First-principles data

We ran GGA-PBEsol on PdCu2Te6 (space group P-31m) (+1% biaxial strain in the (0001) plane) and found that its electronic density of states near the Fermi level (within about 0.2 eV) is 0.516 states/eV per atom, its energy difference ΔE with respect to the unstrained lattice is 1.479 meV/atom and its average in-plane stress (σxx + σyy)/2 (tensile > 0) is 1.078 GPa.

We ran PBE0 on Hf4Te3SeH4I4 (space group R3m) and found that its computed minimum direct band gap is 3.344 eV.

We ran DFT-LDA on CrPt4Pd3 (space group I4/mmm) and found that its electronic density of states near the Fermi level (within about 0.2 eV) is 1.437 states/eV per atom, its degree of spin polarisation around EF is 28.75 % and its largest atomic spin magnetic moment is 2.240 Bohr magnetons.

We ran r²SCAN on NaCd2AlTe4 (space group I-42m) and found that its Voigt–Reuss–Hill shear modulus is 10.92 GPa, its Hill-averaged Young's modulus is 29.63 GPa, its elastic stiffness c11 is 48.60 GPa, its elastic stiffness c12 is 29.25 GPa and its elastic stiffness c13 is 30.09 GPa.

We ran r2SCAN+rVV10 on LiY2Cu2 (space group P4/mbm) (at 8 gigapascals) and found that its average volume per atom is 18.9 Å3/atom.

When SnZn3S2Se2 (space group Cmm2) is calculated with PBEsol+D3(BJ) (remark: doubtful: it relaxed to a cell whose proportions differ from the given one's by over 8%), the lowest Γ-point phonon frequency excluding acoustic modes (imaginary reported as negative) is 51.67 cm-1.

When Ta2RuCo3Ni2 (space group Cmmm) is calculated with MACE-MPA-0 (machine-learned potential), the bulk modulus B is 244 GPa.

We ran r²SCAN on In3Al2N4As (space group Imm2) (biaxial ε∥ = +1.6%, (001) plane) and found that its computed bandgap is 0.00 eV.

We ran r2SCAN+rVV10 on WMoAs2Br2 (space group P3m1) (biaxial ε∥ = -1%, (0001) plane) and found that its average volume per atom is 20.3 Å3/atom.

In experiments on CuCNS (Pbca), the volume is 16.53 Å³/atom (diffraction). We ran GGA-PBEsol on CuCNS (space group P63mc) and found that its average volume per atom is 16.6 Å3/atom.

When Ca2Sc3S6 (space group C2/m) is calculated with DFT-LDA, the electronic density of states near the Fermi level (within about 0.4 eV) is 0.315 states/eV per atom.

When MgBi2O6 (space group P-31m) is calculated with PET-OMat-S (machine-learned potential), the average volume per atom is 13.6 Å3/atom.

When Co2Pt2Ni3 (space group R-3m) (-3.6% [1-100] uniaxial strain) is calculated with PBEsol+DMFT, the maximum long-time d-shell magnetic moment in the paramagnetic phase is 1.387 Bohr magnetons, the max. instantaneous d moment is 1.827 Bohr magnetons and the quasiparticle mass renormalisation is 2.997.

When HfVNi4Si4 (space group Cmmm) (constrained to the HfZrNi4Si4 lattice) is calculated with r²SCAN, the computed bandgap is 0.00 eV.

When Mo3Pt5 (space group Pmm2) (+2.4% [100] uniaxial strain) is calculated with GGA-PBEsol, the average volume per atom is 15.1 Å3/atom.

When Fe5Co3PtNi (space group P4mm) is calculated with MACE-MPA-0 (machine-learned potential) (remark: doubtful: it relaxed to a cell whose proportions differ from the given one's by over 8%), the average volume per atom is 12.2 Å3/atom.

We ran SOGGA on K4InBrCl4 (space group Cm) and found that its directional harmonic mean hole mass ⟨1/mh*⟩⁻¹ is 0.924 m₀.

We ran r2SCAN+D3(BJ) on AgTlBr2Cl2 (space group Cm) and found that its average volume per atom is 27.3 Å3/atom.

When LaCoSi (space group P4/nmm) is calculated with WC, the electronic density of states near the Fermi level (within about 0.2 eV) is 0.503 states/eV per atom, the degree of spin polarisation around EF is 37.90 % and the largest atomic spin magnetic moment is 0.376 Bohr magnetons.

When Zr2Ir3CuSi4 (space group P-4m2) is calculated with PET-OMat-S (machine-learned potential), the lowest Γ-point phonon frequency excluding acoustic modes (imaginary reported as negative) is 63.82 cm-1.

We ran SevenNet-0 (machine-learned potential) on Nb4W2RuCu (space group R-3m) (remark: without LO-TO splitting) and found that its highest phonon wavenumber at q = 0 (without LO–TO splitting) is 194 cm-1.

We ran PET-OMat-S (machine-learned potential) on Co2Cu4Al (space group R3m) and found that its bulk modulus B is 142 GPa.

We ran DD-r2SCANH on CaInI3 (space group P21/m) and found that its computed bandgap is 4.14 eV.

We ran HSE on MnGa2Al6 (space group P-62m) (P-62m order with 0% unlike pairs) and found that its electronic density of states near the Fermi level (within about 0.4 eV) is 0.255 states/eV per atom.

When Ti3InN (space group Pm-3m) (-1% biaxial strain in the (001) plane) is calculated with HSE, the computed bandgap is 0.00 eV.

When TiWNiAl5 (space group P2) (-1.5% uniaxial strain along [010]) is calculated with BEEF-vdW, the electronic density of states near the Fermi level (within about 0.2 eV) is 0.601 states/eV per atom, the energy difference ΔE with respect to the unstrained lattice is 3.085 meV/atom and the σ (uniaxial, tension positive) is -4.495 GPa.

When CmO2 (space group Fm-3m) is calculated with HSE03, the total magnetic moment per atom is 2.00 Bohr magnetons per atom.

When Eu4Sb2O (space group I4/mmm) (+2.4% biaxial strain in (001), no Poisson relaxation) is calculated with GGA-PBEsol, the computed bandgap is 0.00 eV.

When Pt3TiTeSe7 (space group Cm) (-0.8% biaxial strain in the (001) plane) is calculated with r2SCAN+D3(BJ), the longest Te bond length in the first coordination shell is 2.883 Å and the perpendicular strain ε⊥ along the (001) normal is 0.474 %.

We ran HSE on Ni6PtPd (space group Cm) and found that its computed bandgap is 0.00 eV.

When Sr4In2Hg6Sn3Ge5 (space group Fmm2) is calculated with r²SCAN, the density is 7.867 g/cm3, the ⟨dNN⟩ is 2.881 Å, the length of lattice vector a is 9.158 Å, the b lattice parameter is 10.09 Å, the unit-cell edge length c is 22.87 Å and the average Hg-site bond length (first coordination sphere) is 2.897 Å.

We ran r2SCAN+rVV10 on WTe2 (space group P-6m2) and found that its average volume per atom is 26.3 Å3/atom.